First-principles data

compound & symmetry & case & theory & remark & result & experiment \\
\hline
zinc-blende WN & - & - & PBEsol+SOC & doubtful: it includes the strain energy of another functional's geometry & structural energy difference relative to the P63mc form 489.4 meV/atom & - \\
ordered AlP$_{0.5}$As$_{0.5}$ & R3m & - & PET-OMat-S+D3(BJ) (machine-learned potential) & - & lowest q = 0 optical phonon frequency ν$_{opt}$ (minus sign if imaginary) 81.12 cm-1 & - \\
TaTi$_3$Ge$_4$Si$_4$ & C2 & - & DFT (PBEsol) & - & V/N 15 Å3/atom & - \\
LiAgSbNbO$_6$ & R3 & - & DFT (PBE) & - & enthalpy of formation -1.7 eV/atom & - \\
NiBr2 & R-3m & +2.4% biaxial strain in the (0001) plane, other dimensions held & DFT-LDA & - & net magnetic moment μ 0.7 μB per atom & - \\
w-BN & - & -1.5% uniaxial strain along [11-20] & MACE-MPA-0 (machine-learned potential) & - & elastic strain energy 3.488 meV/atom; uniaxial stress (+ tensile, − compressive) -12.95 GPa & - \\
HfSSe & P2$_1$/m & +0.8% uniaxial strain along [001] & PBE+D3(BJ) & - & d$_{max}$ from Hf to its first coordination shell 2.674 Å; mean ε$_{trans}$ -0.143 % & - \\
GaSe & - & nanosheet, +1.2% biaxial strain in its plane & MACE-MPA-0+D3(BJ) (machine-learned potential) & without LO-TO splitting & top zone-centre optical mode 284 cm-1 & - \\
MgZnSnO$_4$ & Imma & - & DFT (PBEsol) & - & enthalpy of formation -2.0 eV/atom & - \\
chalcopyrite CuGaSe$_2$ & I-42d & +1.2% biaxial strain in the (001) plane & PBE+D3(BJ) & - & V/N 22 Å3/atom & unstrained CuGaSe2 (I-42d): volume 21.76 Å³/atom (293 K, diffraction) \\
calcite-type ScBO3 & R-3c & at 3 GPa & DFT (PBE) & - & ΔV/V -1.833 % & - \\
Ti$_4$CN$_3$ & C2/m & +1.2% biaxial strain in the (001) plane & GFN1-xTB (tight binding) & - & V/N 9 Å3/atom & - \\
PbWSe$_4$ & I4$_1$/a & - & r²SCAN+rVV10 & - & average electron effective mass 3.19 m₀ & - \\
HfTiO4 & Pmmm & -1% biaxial strain in the (001) plane & DFT (PBEsol) & - & elastic strain energy 4.564 meV/atom; direction-averaged in-plane stress σ$_{ip}$ (positive for tension) -6.208 GPa & - \\
ordered Hg$_{0.5}$Cd$_{0.5}$S$_{0.75}$Se$_{0.25}$ & P3m1 & - & DFT-LDA & - & V/N 25 Å3/atom & - \\
Cr2P & I41/amd & on the lattice of Mo2P & DFT (PBE) & - & net magnetic moment μ 1.9 μB per atom & - \\